Benchmark for ThIr2Si2 (P4/nmm)

Band gap
- calculated, PBEsol: 0.00 eV
- calculated, rev-vdW-DF2: 0.00 eV
- calculated, r²SCAN: 0.00 eV
- calculated, LAK: 0.00 eV
- experiment: 0 eV (a metal, no gap)